AgHS in Aem2, no. 39 / rev-vdW-DF2 / calculated electronic band gap: 1.7 eV
HgZnSe2, (100) film, about 11 Å thick ({10-10} on the underlying hexagonal axes), with Te for the outermost Se / HSE / calculated electronic band gap: 1.2 eV
AgAl4Ge2La in R-3m, no. 166, (10-10) slab, 3.7-Å-thick slab / r²SCAN / calculated electronic band gap: 0.0 eV
Y2MnAsO8 in I-4m2, (100) surface, 7.1 Å film / r2SCAN+rVV10 / calculated electronic band gap: 1.6 eV
ferruccite (BF4Na), (1 0 0) slab, 10.2-Å-thick slab / GGA-PBEsol / calculated electronic band gap: 7.8 eV
BiSbSeTe2 in P2/m / r2SCAN0 / calculated electronic band gap: 1.1 eV
AuCuGe2Sr in I-4m2, no. 119, (1 0 0) slab, 8.7-Å-thick slab / GGA-PBEsol / calculated electronic band gap: 0.0 eV
Ag2HgO4 in I4_1/a, no. 88 / HSE / calculated electronic band gap: 1.9 eV
1T-CrTe2 / HSE / calculated electronic band gap: 0.0 eV
CoO6Sb2 in P-31m, no. 162, (10-10) slab, 9.0-Å-thick slab / HSE (remark: not the ground state) / calculated electronic band gap: 2.7 eV; vs measured: bulk CoO6Sb2 (P42/mnm): optical gap = 1.82 eV (powder, UV-visible spectroscopy)
S4SnV in P2/c, no. 13, free-standing 2D crystal, 1-layer-thick film / HISS / calculated electronic band gap: 1.3 eV
CuRu2Ti3 in P4/mmm, no. 123, (1 1 0) slab, 8.6-Å-thick slab / HSEsol / calculated electronic band gap: 0.0 eV
F3HMgRb2, slab cut parallel to the (100) plane, ~10 Å thick ({100} of the parent tetragonal lattice), outermost Rb replaced by K / HSE / calculated electronic band gap: 4.9 eV
Mg4N2HF in Imma / HSE / calculated electronic band gap: 2.6 eV
Cd4O2SSe in I-4, no. 82 / r²SCAN / calculated electronic band gap: 0.5 eV
Al4GeNiRu4 in Cm, no. 8 / HSE12 / calculated electronic band gap: 0.0 eV
B2Ba2CoO6 in C2/m, no. 12, (1 0 0) slab, 12.5-Å-thick slab / r2SCAN+rVV10 (remark: not the ground state) / calculated electronic band gap: 1.4 eV
CaPZn in C2/m, no. 12 / GGA-PBEsol / calculated electronic band gap: 0.7 eV
AuBiIn2Sn in P3m1, no. 156, (11-20) slab, 9.0-Å-thick slab / HSE / calculated electronic band gap: 0.0 eV
Pb5S2I6 in C2/m, sheet, 1 layer / HSE / calculated electronic band gap: 3.0 eV; vs measured: bulk Pb5S2I6 (C2/m): band gap = 1.73 eV (diffuse reflectance)
Se5SrY4 in C2/m, no. 12, (1 0 0) slab, 11.8-Å-thick slab / GGA-PBEsol / calculated electronic band gap: 0.0 eV
Au2CsP in Cmcm, no. 63, (0 1 0) slab, 21.6-Å-thick slab / HSE12s / calculated electronic band gap: 1.6 eV
ordered Cd0.75Zn0.25S in R3m, no. 160, (11-20) slab, 8.1-Å-thick slab / r²SCAN / calculated electronic band gap: 2.2 eV
BiSbTe3, free-standing 2D crystal / r²SCAN / calculated electronic band gap: 1.0 eV